First-principles data

Ba2PbHf3O9 [P4/mmm]
functional: GGA-PBE
V/N: 14.6 Å3/atom

Cu$_3$CsS$_2$ [P$\bar{3}$m1, trigonal], -3% uniaxial strain along [1-100]
functional: PET-MAD-S 1.6 (machine-learned potential)
V/N: 26.9 Å3/atom

Ga$_5$AsSb$_4$ [P4/mmm, tetragonal]
functional: GGA-PBE
V/N: 23.2 Å3/atom

VWO$_4$ [Cmmm, orthorhombic], -2% uniaxial strain along [100]
functional: GGA-PBEsol
V/N: 10.3 Å3/atom

InAg [P$\bar{3}$m1, trigonal]
functional: GGA-PBE
V/N: 22.2 Å3/atom

W$_4$S$_3$Se$_5$ [P3m1, trigonal], P3m1 order with 25% unlike pairs
functional: PBE+D3(BJ)
V/N: 18.9 Å3/atom

Zr$_2$ScLi [Pmm2, orthorhombic], at 6 GPa
functional: GGA-PBEsol
V/N: 19.6 Å3/atom

Ti3VSi2Ge2 [Pmmm]
functional: PET-OMAD-S (machine-learned potential)
V/N: 14.5 Å3/atom

SiO$_2$ (silica) [P6$_4$22, hexagonal], +2.4% uniaxial strain along [1-100]
functional: Vashishta (force field)
V/N: 13.5 Å3/atom
lab value: unstrained SiO2 (P6222): volume = 13.23 Å³/atom (diffraction)

CaAg$_2$H$_2$Cl$_2$ [P4/mmm, tetragonal]
functional: r2SCAN+rVV10
V/N: 20.6 Å3/atom

TaV2C2Si [P3m1]
functional: PET-OMat-S (machine-learned potential)
V/N: 11.4 Å3/atom

Hf3TiO8 [P-4m2]
functional: SevenNet-l3i5 (machine-learned potential)
V/N: 11.0 Å3/atom